First-principles data

Compound & Space group & System & Method & Result & observed \\
\hline
TiCuGe & Pnma, #62 & - & DFT-r2SCAN & V/N 14.4 Å3/atom & - \\
Nd2O3 & R-3c & no spin & DFT-r2SCAN & ρ 6.69 g/cm3 & Nd2O3 (A, P-3m1): density = 7.42 g/cm³ \\
RbSr2IO6 & R-3 & - & DFT-HSE06 & calculated smallest direct band-gap energy Eg,dir 4.92 eV; calculated band gap with SOC 4.56 eV & - \\
HfMo2O8 & P4/nnc & - & DFT-r2SCAN & formation energy from the elements -2.53 eV atom⁻¹ & - \\
ArHgXe34 & P-6m2 & - & rev-vdW-DF2 & ρ 3.66 g/cm3; decomposition energy ΔEd (compound minus competing phases) 8 meV/atom & - \\
SrSi & P212121, #19 & - & DFT-r2SCAN & formation energy from the elements -0.47 eV atom⁻¹ & SrSi (Cmcm): formation enthalpy = -103.4 kJ/mol (powder, 298 K, Knudsen effusion mass spectrometry and weight loss) \\
Be2GeSiP4 & I-4, #82 & - & DFT-HSE06 & calculated smallest direct band-gap energy Eg,dir 1.93 eV; calculated band gap with SOC 1.55 eV & - \\
Cu2Th3S7 & P63, #173 & (10-10) surface plane & DFT-r2SCAN & E_surf 0.75 J/m² & - \\